Calculated properties

## stannous fluoride [Pbcn, No. 60]
DFT-r2SCAN results
volume: 17.5 Å³ per atom
experimental value: SnF2 (P212121): volume 18.11 Å³/atom (diffraction)

## intermetallic U3Au3Sn4 [I-43d, No. 220]
DFT-r2SCAN results
volume: 24.9 Å³ per atom